Simulation summary

r²SCAN+rVV10 predicts that hexagonal CaCuSb in P6$_{3}$/mmc, No. 194 has a calculated band gap of 0.00 eV.

DFT-r2SCAN gives rhombohedral Ag$_{8}$In$_{3}$Sn in R3m, No. 160 (uniaxial strain ε = +2% along [0001]) a lattice constant a of 5.522 Å, a lattice constant c of 27.65 Å, a density of 9.048 g/cm³, a mean distance to the nearest neighbour of 2.920 Å, a shortest distance from In to its first shell of neighbours of 3.220 Å and a longest distance from In to its first shell of neighbours of 3.461 Å.

PET-OMat-S+D3(BJ) (machine-learned potential) gives monoclinic Cs$_{2}$CoSeSF in Cm, No. 8 a bulk modulus of 48 GPa.

Experimentally, NaMnO2 (C2/m) has a volume of 10.70 Å³/atom (diffraction). DFT-PBEsol gives NaMnO2 in P2/c a volume of 10.6 Å³ per atom.

DFT (LDA) gives tetragonal FeAgO$_{4}$ in I-4, No. 82 ((100)-plane biaxial strain: +0.8%) a magnetic moment of 0.15 μB per atom.

TPSS gives hexagonal Cs$_{2}$Zn$_{2}$AsP in P-6m2, No. 187 a formation energy of -0.40 eV per atom.

DFT-PBEsol predicts that tetragonal HfCdMg$_{2}$ in P4/mmm, No. 123 has a formation energy of 0.03 eV per atom.

PET-OMAD-S (machine-learned potential) predicts that Pb2MgSSe2 in I4mm has a shear modulus (Hill average) of 18.07 GPa, a Young's modulus (Hill average) of 48.36 GPa, an elastic constant C11 of 82.59 GPa, an elastic constant C12 of 50.06 GPa, an elastic constant C13 of 17.48 GPa and an elastic constant C33 of 112.6 GPa.